CaSiF6 (Fm-3m); LDA; Hill-averaged shear modulus G_H 30.88 GPa; E_VRH 82.08 GPa; second-order elastic constant C11 209.9 GPa; second-order elastic constant C12 14.97 GPa; second-order elastic constant C44 10.57 GPa
SnVS4 (P2/m); vdW-DF-C09; density of electronic states g(E) within roughly 0.2 eV on either side of the Fermi level 0.445 states/eV per atom; spin polarisation near the Fermi level 46.18 %; maximum site-projected spin moment 0.747 μ_B
Fe2Co2PtNi (P4/mmm); HSE06; bulk elastic modulus 179 GPa
hexagonal WC, ε_[0001] = +0.8%, uniaxial; HSE06; V/N 10.3 A^3/atom; vs measured: unstrained WC (P-6m2): volume = 10.32 Å³/atom (diffraction)
TiVC (Pmn21); r2SCAN; density of electronic states g(E) within roughly 0.2 eV on either side of the Fermi level 0.496 states/eV per atom; isotropically averaged Drude plasma energy 3.359 eV; direction-averaged resistivity scaling figure of merit (ρ_0λ) 14.68 10⁻¹⁶ Ω m²
Cu2CdSiSe2Te2 (C2); HSE06; calculated lowest direct bandgap 1.362 eV
AlB2-type HfB2 (P6/mmm); TPSS; heat of formation -1.08 eV/atom; vs measured: formation enthalpy = -336.2 kJ/mol (hexagonal)
TlVTe3 (C2221); TM; V/N 28.4 A^3/atom
Ag2InGaSe4 (I-4); AM05; calculated E_gap 0.29 eV; vs measured: AgGa0.5In0.5Se2 (alloy, I-42d): band gap = 1.4 eV (optical transmission edge)
2H-CuAlO2, (10-10) plane strained biaxially by +0.8%; r2SCAN; E_strain 1.945 meV atom⁻¹; mean biaxial stress (tension positive) 3.876 GPa
Na3LaAc2Te6 (C2/m); r2SCAN; static dielectric constant κ 13.9
MgCdZn2Se4 (P3m1); r2SCAN; heat of formation -0.96 eV/atom
BaZrO3 (C2221), on the lattice of BaTiO3; GW (G0W0@PBEsol); calculated lowest direct bandgap 4.616 eV; vs measured: unstrained BaZrO3 (cubic perovskite, Pm-3m): smallest direct gap = 5.3 eV (Gamma-Gamma)
V3S3SeTe2 (Cm); r2SCAN+D3(BJ); mean distance d_avg of the 6 nearest atoms from the V site 2.494 Å
rhombohedral BaTiO3, at 5 GPa; SCAN0; calculated lowest direct bandgap 4.738 eV; vs measured: BaTiO3 (tetragonal, P4mm) at ambient pressure: smallest direct gap = 3.13 eV (single crystal, 298 K, from k^2 extrapolation, optical absorption edge)
NbCoNiAl (F-43m), +2% strain along the [111] axis, no transverse cell relaxation; optB88-vdW; magnetic moment 0.22 μB/atom
Zr3AuZn2 (P4mm); r2SCAN; density of electronic states g(E) within roughly 0.2 eV on either side of the Fermi level 0.422 states/eV per atom; isotropically averaged Drude plasma energy 2.714 eV; ab-plane unscreened plasma frequency 3.224 eV; Drude plasma energy ħω_p along the c axis 1.144 eV; direction-averaged resistivity scaling figure of merit (ρ_0λ) 27.30 10⁻¹⁶ Ω m²; ρ_0λ within the basal plane 19.90 10⁻¹⁶ Ω m²
BaLaCuS3 (Cmcm); SevenNet-l3i5 (machine-learned potential); V/N 25.5 A^3/atom
ordered AgSe0.75S0.25 (Pm); PBEsol; heat of formation -0.02 eV/atom
InPbCrF6 (P3); TM; effective mass of electrons 1.11 m_0
Y2TiInN (P4/mmm); SevenNet-0 (machine-learned potential); heat of formation -0.98 eV/atom
Al5N2P2As (R3m), ε_[1-100] = -1%, uniaxial; PET-OMat-S (machine-learned potential); V/N 16.7 A^3/atom
ZnSe (P3m1), (0001) plane strained biaxially by +3%; r2SCANh; calculated lowest direct bandgap 2.182 eV; vs measured: unstrained ZnSe (F-43m): band gap = 2.58 eV (298 K)
MgIn2Se4 (I-42m), (110) plane strained biaxially by +1.6%; HISS; V/N 29.1 A^3/atom